Calculated properties

At the PBEsol level, AlAgGeO$_4$ in I$\bar{4}$, #82 shows a Hill shear modulus of 24.52 GPa, a Young's modulus E in the Hill approximation of 66.46 GPa, a C11 of 108.4 GPa, a C12 of 57.33 GPa and a C13 of 66.31 GPa.
At the MACE-MPA-0 (machine-learned potential) level, ZnCdO2 in P4/mmm (+3.6% uniaxial strain along [001]) (remark: without LO-TO splitting) shows a maximum zone-center phonon frequency (no LO-TO splitting) of 403 cm^-1.
At the PET-OMat-S (machine-learned potential) level, stannite SnMnCu$_2$S$_4$ in I$\bar{4}$2m, #121 (+1.5% (110) biaxial strain) (remark: without LO-TO splitting) shows a maximum zone-center phonon frequency (no LO-TO splitting) of 310 cm^-1.
At the PBEsol level, PtMo$_3$GeSi$_3$ in P4mm, #99 (at the lattice parameters of Ru$_3$PtGeSi$_3$) shows a density of states within about 0.2 eV of the Fermi energy of 0.702 states/eV per atom.
According to r2SCAN, Ba$_4$SbI$_2$Cl$_3$ in Cm, #8 has an electron band mass of 0.51 m₀.
According to GFN1-xTB (tight binding), MoS$_3$ in Imma, #74 (-2% (001) biaxial strain) has a density of states within about 0.2 eV of the Fermi energy of 0.592 states/eV per atom, a total energy per atom referenced to zero strain of 8.566 meV atom⁻¹ and an avg. in-plane stress (+ = tension) of -3.298 GPa.
At the PBEsol level, Ni$_3$Ru$_3$MoNb$_2$W$_3$ in P$\bar{1}$, #2 (remark: doubtful: the average over energy may be far from the value at the Fermi level itself, and can even change the other way) shows a density of states within about 0.4 eV of the Fermi energy of 0.690 states/eV per atom.
According to LDA, MnMg$_4$Se$_2$Te$_3$ in Imm2, #44 (remark: not the ground state) has a max. atomic spin moment m$_s$ of 4.213 μ_B.
According to PBEsol, VIr2Zn in P4/mmm (+2% biaxial strain in the (001) plane) has a density of states within about 0.2 eV of the Fermi energy of 0.771 states/eV per atom, a Fermi-surface average of v$_F$ of 4.763 10⁵ m/s and an avg. in-plane stress (+ = tension) of 5.155 GPa.
According to HSE06, ScO$_2$ in P$\bar{1}$, #2 (remark: doubtful: the cell isn't fully relaxed) has a density of states within about 0.2 eV of the Fermi energy of 0.104 states/eV per atom.
At the r2SCAN level, AuRb$_5$I$_4$ in I4/mmm, #139 (+0.5% (001) biaxial strain) shows a total energy per atom referenced to zero strain of 0.224 meV atom⁻¹ and an avg. in-plane stress (+ = tension) of 0.144 GPa.
According to HSE06, Co$_2$LuLaSi$_2$ in Imma, #74 (-1.2% uniaxial strain parallel to [100]) (remark: doubtful) has a calculated VBM–CBM gap of 0.21 eV.
According to PBEsol, TaV3Rh4 in I4/mmm has a speed of sound (longitudinal, polycrystalline) of 5.921 km/s, a polycrystalline shear wave velocity of 3.021 km/s and a Debye temperature Θ$_D$ from the average sound velocity of 420.3 K.
According to r2SCAN+SOC, Mo5As2P3 in P-6m2 has a mean atomic volume of 15.1 Å^3/atom.
At the MACE-MPA-0 (machine-learned potential) level, GaHf$_2$C in P6$_3$/mmc, #194 shows a C44 of 89.01 GPa, a ν$_{VRH}$ of 0.236, a speed of sound (longitudinal, polycrystalline) of 4.604 km/s, a polycrystalline shear wave velocity of 2.707 km/s and a Debye temperature Θ$_D$ from the average sound velocity of 351.4 K.
At the PBEsol level, SrTlClBr2 in P21/m shows an average ε$_∞$ of 3.659 and an orientationally averaged refractive index in the long-wavelength limit of 1.913.
At the CHGNet 0.3.0 (machine-learned potential) level, B1 ZrC shows a mean atomic volume of 13.1 Å^3/atom. Experiment gives it a volume of 12.98 Å³/atom (298 K, diffraction).
At the vdW-DF-C09 level, BaAgAuF6 in C2 shows a formation energy per atom of -2.09 eV/atom.
At the PBEsol level, RuTa$_5$ in Cmmm, #65 shows a density of states within about 0.2 eV of the Fermi energy of 0.783 states/eV per atom, a Hill shear modulus of 75.80 GPa, a Young's modulus E in the Hill approximation of 204.9 GPa, a ν$_{VRH}$ of 0.351, a speed of sound (longitudinal, polycrystalline) of 4.469 km/s and a polycrystalline shear wave velocity of 2.139 km/s.
According to vdW-DF-cx, IrCoTi$_2$La in Cmcm, #63 has a density of states within about 0.4 eV of the Fermi energy of 0.904 states/eV per atom.
At the PBEsol level, Na4LiI5 in R-3m shows an electron band mass of 0.26 m₀.
At the LDA level, half-Heusler SnIrNb shows a ν$_{VRH}$ of 0.328, a speed of sound (longitudinal, polycrystalline) of 5.079 km/s, a polycrystalline shear wave velocity of 2.570 km/s and a Debye temperature Θ$_D$ from the average sound velocity of 321.1 K.
At the HSE06 level, Al$_2$In$_4$AsSb$_5$ in P3m1, #156 (ε$_{biax}$ = +2% in the (0001) plane, all other strains zero) shows a calculated VBM–CBM gap of 0.22 eV.
According to BEEF-vdW, PtRhWV in Pmmm, #47 (remark: without LO-TO splitting) has a maximum zone-center phonon frequency (no LO-TO splitting) of 229 cm^-1.
According to PET-OMat-S (machine-learned potential), Fe3NiCo2 in Cmmm (on the lattice of Fe3PtCo2) has a lowest zone-centre optic mode frequency (negative when imaginary) of 125.5 cm^-1.
At the HSEsol level, CuNiSb$_2$ in P$\bar{3}$m1, #164 (+1% (11$\bar{2}$0) biaxial strain) shows a mean atomic volume of 17.9 Å^3/atom. When unstrained CuNiSb2 (P-3m1) is measured, the volume is 18.26 Å³/atom (diffraction).
At the LDA (VWN) level, K2AuI in Fm-3m shows an electron band mass of 0.40 m₀.
At the PBEsol level, ZrGeO4 in I41/a (at 15 GPa) shows a mean atomic volume of 9.8 Å^3/atom. Experiment gives ZrGeO4 (I41/a) at ambient pressure a volume of 10.41 Å³/atom (diffraction).
At the PET-OMat-S+D3(BJ) (machine-learned potential) level, AlB4N5 in Imm2 (-1% biaxial strain in the (001) plane) shows a total energy per atom referenced to zero strain of 2.915 meV atom⁻¹ and an avg. in-plane stress (+ = tension) of -6.933 GPa.
According to LDA, MgYAu2Cd2 in P-3m1 has a density of states within about 0.2 eV of the Fermi energy of 0.482 states/eV per atom.
At the HSEsol level, CaNaAt$_3$ in P6$_3$/mmc, #194 (at a pressure of 2 GPa) shows a calculated minimum vertical band gap of 2.276 eV.
According to HSE06, BaS$_3$ in P$\bar{4}$2$_1$m, #113 (ε$_{biax}$ = +1.5% in the (001) plane, all other strains zero) has a calculated VBM–CBM gap of 2.50 eV. When BaS3 (P-421m) is measured, the band gap is 2.51 eV (nanostructure, diffuse reflectance).